DFT results

Crystal, Space group, System, Method, Calculated smallest direct gap [eV], lab value
BaAu2HfSe3S, No. 1, -, BEEF-vdW, 1.900, -
CaTe, No. 194, under 1.5 GPa, HSE06, 2.807, -
MgBe5S2Te4, P3m1, "+3% uniaxial strain along [0001], other dimensions held", r2SCAN+SOC, 0.999, -
MgSbSe2I, No. 12, -, r2SCAN, 1.577, -
K3NbSeTe3, No. 160, -, r2SCAN0, 2.589, -
LiO, No. 12, uniaxial strain ε = -3.6% along [010], r2SCAN, 3.340, "unstrained LiO (P63/mmc): optical gap 3.0 eV (powder, 295 K, UV/Vis diffuse reflectance)"
GaAl2B2N5, R3m, "-2.25% biaxial strain in the (0001) plane, other dimensions held", HSE06, 4.968, -
TaNO, C2/m, -, r2SCAN+SOC, 2.830, "smallest direct gap 2.59 eV (powder, optical)"